First-principles data

- trigonal ordered HgS0.5Se0.5 (space group #156), +2.4% equibiaxial strain in (0001), other strain components zero: Stillinger-Weber (force field) (remark: without LO-TO splitting) highest optical phonon frequency at Γ 323 cm-1
- trigonal Hg2AsCl (space group #156): DFT (PBE) (remark: doubtful) cell volume per atom 32.4 Å3/atom
- orthorhombic DyFe2Al10 (space group #63): DFT (PBE) cell parameter a 8.931 Å, b-axis lattice constant 10.12 Å, lattice parameter c 8.974 Å
- tetragonal Al2GaBAs4 (space group #111), biaxially strained by +1.2% in the (001) plane: MACE-MPA-0 (machine-learned potential) E_strained − E_unstrained 1.928 meV/atom, avg. in-plane stress (+ = tension) 1.216 GPa
- trirutile iron(II) tantalate, AFM stacking of FM (001) layers: PBEsol+U (remark: doubtful: it includes the strain energy of another functional's geometry) total energy with respect to the ferromagnetically initialised solution 2.83 meV per Fe atom
- rhombohedral In2NSb (space group #160), +1.5% uniaxial deformation along [11-20]: DFT (PBEsol) (remark: doubtful) Fermi-surface average of vF 5.172 10⁵ m/s
- orthorhombic lithium metasilicate (space group #36), biaxially strained by -0.8% in the (100) plane: DFT-LDA cell volume per atom 9.3 Å3/atom [measured: unstrained Li2SiO3 (Cmc21): volume 9.84 Å³/atom (diffraction)]
- hexagonal LuPdIn (space group #189), biaxially strained by -1% in the (0001) plane: r²SCAN+SOC density of states within about 0.2 eV of the Fermi energy 0.579 states/eV per atom
- tetragonal Sn2ZnO3 (space group #129): PBE+D3(BJ) lowest Γ-point phonon frequency excluding acoustic modes (imaginary reported as negative) -120.0 cm-1
- trigonal SnGeSi (space group #156), +2.4% uniaxial deformation along [0001]: DFT (PBE) cell volume per atom 27.0 Å3/atom
- cubic Al3Ag (space group #221), in the unit cell of Pt3Ag: DFT (PBEsol) K0 126 GPa
- lead(II) oxide, nanosheet: HSE06 hybrid DFT CBM depth below vacuum 1.78 eV
- hexagonal lanthanum oxysulfide: DFT (PBE) lowest Γ-point phonon frequency excluding acoustic modes (imaginary reported as negative) 100.0 cm-1, ε∞ (isotropic average) 5.234 [measured: electronic permittivity 4.67]
- NaBaHfBiO6 (space group F-43m): r2SCAN meta-GGA computed smallest valence-to-conduction band gap at the same k-point 1.979 eV
- orthorhombic TiIr2NbO8 (space group #65), under an applied pressure of 12 GPa: r2SCAN meta-GGA computed band gap 0.00 eV
- cubic copper (space group #225), under an applied pressure of 12 GPa: optB88-vdW density of states within about 0.2 eV of the Fermi energy 0.275 states/eV per atom, Fermi-surface average of vF 11.68 10⁵ m/s, directionally averaged bare plasma frequency 9.505 eV, ⟨ρλ⟩ (orientational average) 6.405 10⁻¹⁶ Ω m² [measured: Cu (Fm-3m) at ambient pressure: plasma energy 9.3 eV (optical constants)]